compound	space group	system	theory	result	observed
AlCrCl6	C2	-	r2SCAN+U	theoretical band-gap energy 2.83 eV	-
Hg3BeTe4 (mercury beryllium telluride)	P-43m, cubic	-	DD-r2SCANH with spin-orbit coupling	theoretical band-gap energy 0.65 eV	-
CuLu3GeSe7	P63, hexagonal	-	r2SCAN+rVV10	formation energy per atom -1.38 eV per atom	-
ZnInAlTe4	I-4	(101) surface	r2SCAN	surface energy σ 0.41 J/m2	-
Sc3AsTe3	I4132, cubic	-	HSE06	formation energy per atom -1.46 eV per atom	-
Sc-Zn compound Sc2Zn3	Cmcm, orthorhombic	-	G₀W₀@r2SCAN	G0W0 quasiparticle lifetime of electrons 2 eV above the Fermi level 3.6 fs; G0W0 electron inelastic mean free path at 2 eV 0.8 nm; G0W0 electron inelastic mean free path at 5 eV 0.3 nm; G0W0 quasiparticle lifetime of holes 2 eV below the Fermi level 2.5 fs; hot-hole inelastic mean free path λh at 2 eV from one-shot GW 1.4 nm	-
Sc3GeN2	P63/mmc, hexagonal	-	r2SCAN	r2SCAN resistivity of a square wire of width 8 nm at 300 K, including any spin-orbit correction 40.7 μΩ-cm; r2SCAN Drude scattering time τ of electrons at 300 K, including any SOC correction 11.1 fs; r2SCAN Ziman electron-phonon resistivity at 77 K, SOC-corrected where applicable 6.84 μΩ-cm; Drude plasma frequency calculated with r2SCAN 3.64 eV; temperature coefficient of the phonon-limited resistivity at 300 K (r2SCAN, with any spin-orbit correction) 0.356 % per K; resistivity anisotropy ρ_max/ρ_min (r2SCAN, with any spin-orbit correction) 9.51	-
Fe2AlB2 (iron aluminum boride)	Cmmm, orthorhombic	-	r2SCAN	largest atom-resolved magnetic moment 1.56 μB; μ_0M_s 0.77 T; magnitude of the spin polarization at the Fermi level 77 %; energy change from FM to the most stable non-FM ordering 15 meV per magnetic atom	ordered moment 1 μB (orthorhombic AlFe2B2 type, powder, for Fe, magnetometry), saturation moment per atom 0.5 μB (orthorhombic AlFe2B2 type, powder, SQUID magnetometry)
Sc2Ti2N3 (scandium titanium nitride)	C2/m, monoclinic	(31-1) surface plane	r2SCAN	electron work function 3.05 eV	-
Hf4N	Pm-3m	-	the Boltzmann equation for a metal (r2SCAN, scaled by Ziman's formula, with PBEsol's spin-orbit correction)	Ziman resistivity ρe-ph at T = 77 K 6.34 μΩ-cm	-
AlCdSbTe(010) slab	Pmn21, orthorhombic	-	r2SCAN+rVV10	valence band maximum below the vacuum level 5.00 eV	-
GaAlSe3 (gallium aluminum selenide)	Cc, monoclinic	-	r2SCAN	net magnetic moment μ 0.00 μB per atom	-
GdCN2Cl	P21/m, monoclinic	-	r2SCAN	K0 89 GPa	-
SnV2O6	P42/mnm	-	HSE06	theoretical band-gap energy 2.40 eV	-
CdZnTe2	I-42d	carriers: electrons	PBEsol, with HSE06's band energies	electron mobility along the highest-mobility axis (full matrix elements) 1400 cm2/V·s; basal-plane electron mobility (tetragonal, trigonal or hexagonal crystal) 1400 cm2/V·s; electron mobility μn parallel to c (tetragonal, trigonal or hexagonal symmetry) 1400 cm2/V·s; electron weighted mobility μw (mobility × DOS mass^(3/2)) 46 cm2/V·s; τm (electrons) 87 fs; absolute value of the Seebeck coefficient S at n = 10¹⁸ cm⁻³ (n-type, same model) 200 uV/K	-
double perovskite Ba2NiMoO6	Fm-3m	-	r2SCAN+U	phonon mean free path at 50% cumulative lattice thermal conductivity at 300 K (BTE, r2SCAN+U) 32.1 nm; four-phonon contribution to the total scattering rate of heat-carrying phonons at 300 K (BTE, r2SCAN+U) 7.1 %	-